Nb2PtPdSi2 in Pmn21, biaxially strained by +3% in the (001) plane by PBE => density of states within about 0.4 eV of the Fermi level 0.559 states/eV per atom
tetragonal BaO2 by r²SCAN (remark: without LO-TO splitting) => top optical phonon 911 cm⁻¹ [measured: highest zone-centre phonon = 843 cm⁻¹ (powder, Raman)]
BaMg2Sb2 in P-3m1 by r²SCAN => energy of formation -0.95 eV per atom
WS2 in Pa-3, at a pressure of 3 GPa by r²SCAN+rVV10 (remark: doubtful: it includes the strain energy of another functional's geometry) => enthalpy relative to the R3m structure 679.8 meV/atom
MgCd4Zn3O8 in Pm, uniaxially strained by +2.4% along [001] by LDA => mean electron mass 0.09 electron masses
YSc2N3 in Immm by rev-vdW-DF2 => volume 12.5 Å³ per atom
Y2SiGeO7 in Cm, uniaxially strained by -2% along [010] by r²SCAN (remark: doubtful) => hole mass (harmonic mean over directions) 2.593 m_e
KNa2PS4 in I-42m by MACE-MPA-0 (machine-learned potential) => energy of formation -0.93 eV per atom
GaBNP in Pmn21 by r²SCAN => energy of formation -0.51 eV per atom
GeSiO4 in P-3m1, at a pressure of 4 GPa by HSE06@PBE => calculated smallest direct gap 5.940 eV
ZrWS4 in P2/m, at a pressure of 0.5 GPa by GFN1-xTB (tight binding) (remark: doubtful: it relaxed to a cell whose proportions differ from the given one's by over 8%) => calculated band gap 0.00 eV
La2Zr2O7 pyrochlore, uniaxially strained by -1% along [111] by PBEsol (remark: doubtful) => hole mass (harmonic mean over directions) 0.801 m_e
MgGeNP in P3m1, ε = +2% along [11-20], all other strain components zero by PBEsol => hole mass (harmonic mean over directions) 0.312 m_e, energy relative to the unstrained cell 3.503 meV/atom, uniaxial stress, positive in tension 3.287 GPa
ZnO in P4/mmm, biaxially strained by -1% in the (001) plane by rev-vdW-DF2 => energy relative to the unstrained cell 4.856 meV/atom, mean in-plane stress, positive in tension -5.298 GPa
AlRhCo2 in Pmmm by MACE-MPA-0 (machine-learned potential) => bulk modulus 179 GPa
RuMoN2 in R-3m by optB88-vdW => density of states within about 0.2 eV of the Fermi level 0.797 states/eV per atom, mean Fermi velocity 4.027 10⁵ m/s